Simulation summary

## tetragonal K₂SnCl₆ in P4/mnc, with the lattice vectors of K₂SnBr₆
HSE06@PBE results
computed smallest direct gap: 4.223 eV

## tetragonal HfO₂ in P4₂/mnm, with the lattice vectors of NbO₂
GGA-PBEsol results
computed smallest direct gap: 3.272 eV
observed: unstrained HfO2 (monoclinic, P21/c): smallest direct gap 5.61 eV (powder, 300 K, diffuse reflectance)

## orthorhombic Ta₃NbO₁₀ in Amm2, uniaxial strain ε = +1.5% along [100]
r2SCAN+SOC results
computed smallest direct gap: 3.153 eV

## GeSi5N8 in I-4, +3% biaxial strain in the (100) plane
HSE06@PBE results
computed smallest direct gap: 5.070 eV

## monoclinic ScGa₂AlO₆ in Cm, (100)-plane biaxial strain: -1.5%
LAK results
computed smallest direct gap: 3.772 eV

## smithsonite (ZnCO3) in R-3c, -3.6% uniaxial strain along [0001], other dimensions held
GLLB-SC results
computed smallest direct gap: 7.310 eV

## cubic perovskite PbZrO₃, with the lattice vectors of BaZrO₃
WC results
computed smallest direct gap: 2.341 eV

## zinc-blende SiGe
vdW-DF-cx results
computed smallest direct gap: 1.435 eV

## rhombohedral NaLiSb₂F₁₂ in R3̄m
RPBE results
computed smallest direct gap: 3.998 eV

## tetragonal HfWO₅ in I4mm
PBE0@PBE results
computed smallest direct gap: 3.949 eV

## monoclinic Mg₃CdZn₄O₈ in Pm
GGA-PBEsol results
computed smallest direct gap: 0.854 eV

## monoclinic MgZnSn₂O₆ in Pm
HSE06@PBE results
computed smallest direct gap: 2.067 eV

## monoclinic TaNb₂VO₁₀ in Pm
HSE06 hybrid DFT results
computed smallest direct gap: 2.613 eV

## tetragonal BaSrHf₂O₆ in P4/mmm
GGA-PBEsol results
computed smallest direct gap: 3.856 eV

## cubic SnSi₇ in P4̄3m
DFT-LDA results
remark: doubtful: the gap is so narrow that the bands may be crossed or inverted
computed smallest direct gap: 0.104 eV

## 3R-WS₂, uniaxial strain ε = +2% along [0001]
PBE+D3(BJ) results
computed smallest direct gap: 1.950 eV
observed: unstrained WS2 (3R, R3m): smallest direct gap 2.06 eV (77 K, A exciton transition energy, exciton binding not added)

## PbTiO2S in P4/mmm, on the lattice of PbHfO2S
LAK results
computed smallest direct gap: 1.054 eV

## monoclinic WMoO₆ in Pm
DFT-LDA results
computed smallest direct gap: 1.991 eV

## rhombohedral PbSb₂Te₄ in R3̄m, (0001)-plane biaxial strain: +4.5%
PBEsol0 results
computed smallest direct gap: 0.738 eV

## orthorhombic BaSrZr₂O₆ in Amm2
HSE06@PBE results
computed smallest direct gap: 5.411 eV

## tetragonal Ruddlesden-Popper Sr₃Hf₂O₇, pressure: 1.5 GPa
GGA-PBEsol results
computed smallest direct gap: 3.776 eV

## Al4Sb3Bi in P-4m2, on the lattice of Ga4Sb3Bi
r2SCAN meta-GGA results
computed smallest direct gap: 1.273 eV

## MgSnS₂, isolated sheet, uniaxial strain ε_xx = +1%, x ∥ shortest lattice vector
DFT-LDA results
computed smallest direct gap: 1.708 eV

## WMoS₄, isolated sheet, uniaxial strain ε_yy = -0.75%, y in-plane and ⊥ shortest lattice vector
HSE06 hybrid DFT results
computed smallest direct gap: 2.243 eV